Crystal  Symmetry  System  measured  Method  Remark  Calculated lowest direct band-gap energy E_dir [eV]
HgMgO2  P-4m2  -  -  HSEsol  -  1.144
half-Heusler NiTiSi  -  -  -  GW (G0W0 from PBE)  -  2.075
GaInCu2O4  R-3m  -  -  PBEsol  -  0.982
rutile SnO2  P42/mnm  -0.75% biaxial strain in the (001) plane  SnO2 (P42/mnm): band gap 3.5 eV (n-type electrode)  HSE06  -  2.705
rock-salt CaSe  Fm-3m  -1% biaxial strain in the (001) plane  unstrained CaSe (Fm-3m): smallest direct gap 4.9 eV (at an unstated temperature)  AM05  -  2.807
BeTe  F-43m  -  smallest direct gap 4.1 eV (298 K)  mBJ  -  4.173
zinc-blende SiGe  F-43m  -0.8% biaxial strain in the (001) plane  -  LDA  -  1.640
InN  -  at 1.5 GPa  InN (P63mc) at ambient pressure: band gap 0.7 eV (approximate)  HSEsol  -  0.723
Li3Sb  Fm-3m  -0.5% uniaxial strain along [111]  Li3Sb (Fm-3m): smallest direct gap 3.1 eV (film, optical)  vdW-DF-cx  -  2.247
AlGaO3  R3m  -  AlGaO3 (alloy, R-3c): band gap 6.45 eV (film, XPS energy-loss onset)  HSE06@PBE  -  3.637
beta-cristobalite SiO2  I-42d  at 8 GPa  SiO2 (P42/mnm) at ambient pressure: optical gap 8.75 eV (single crystal, 290 K, optical absorption threshold)  PBEsol  -  6.518
B2PSb  P-4m2  at 6 GPa  -  rSCAN  -  0.794
Ca2PI  R-3m  -0.8% biaxial strain in the (11-20) plane  -  HSE06@PBE  -  2.720
delafossite InAgO2  -  +4.5% biaxial strain in the (0001) plane, other dimensions held  unstrained InAgO2 (3-layer polytype, R-3m): smallest direct gap 3.0 eV (powder, diffuse reflectance)  HSE06@PBE  -  2.285
AlN  -  +1% biaxial strain in the (0001) plane  unstrained AlN (P63mc): band gap 6.1 eV (direct)  HSE06@PBE  -  5.306
rock salt BaSe  -  at 4 GPa  BaSe (NaCl type, Fm-3m) at ambient pressure: smallest direct gap 3.66 eV (single crystal, 2 K, direct gap at X point)  GW (G0W0 from PBE)  -  3.041
AlB2P2As  I-4m2  -  -  HSE06@PBE  -  1.420
ZnCa2N2  I4/mmm  at 4 GPa  ZnCa2N2 (crystalline ZnCa2N2, I4/mmm) at ambient pressure: smallest direct gap 1.9 eV (powder)  r2SCAN  -  1.377
AlBP2  R3m  -  -  HSE06@PBE  -  2.371
beta-SiC  -  at 5 GPa  SiC (cubic, F-43m) at ambient pressure: smallest direct gap 6.0 eV (300 K)  GW (G0W0 from PBEsol)  -  5.649
chalcopyrite-ordered InGaAs2  -  -  Ga0.5In0.5As (alloy, F-43m): band gap 0.75 eV  HSE03  -  0.689
AlGa2N3  I-4m2  -  AlGa2N3 (alloy, P63mc): band gap 4.09 eV (film, photoluminescence peak)  PBE  -  2.451
c-BN  -  -  BN (hexagonal (h-BN), P63/mmc): smallest direct gap 6.45 eV (film, doped, 300 K, photocurrent excitation spectroscopy)  MS2  -  9.805
epsilon-FeSi  P213  -  smallest direct gap 0.07 eV (cubic FeSi (B20), single crystal, 7 K, spectroscopic ellipsometry)  PBE0  doubtful  1.863
cubic CaKF3  -  -  CaKF3 (Pnma): band gap 10.86 eV  PBEsol  -  6.370
hexagonal CdS  -  -  band gap 2.4 eV (295 K)  PBE  -  1.192
BAs  F-43m  on the lattice of BP  unstrained BAs (zinc blende, F-43m): smallest direct gap 4.12 eV (300 K, spectroscopic ellipsometry)  GW (G0W0 from LDA)  -  4.491
ZnMg3O4  I4/mmm  +2.4% biaxial strain in the (001) plane  -  SCAN  -  4.148
wurtzite AgBr  P63mc  -  AgBr (phase not stated): smallest direct gap 4.44 eV (4.2 K, exciton peak plus binding energy, optical absorption)  HSE06@PBE  -  2.322
CuAu-ordered AlGaN2  P-4m2  -  -  PBE+D3  -  2.774
Li2O  Fm-3m  -  -  PBE  -  5.245
SnKAs  P63mc  -  -  PBE0@PBE  doubtful: the step to a band edge, which was taken from another method's bands, may not hold here  1.447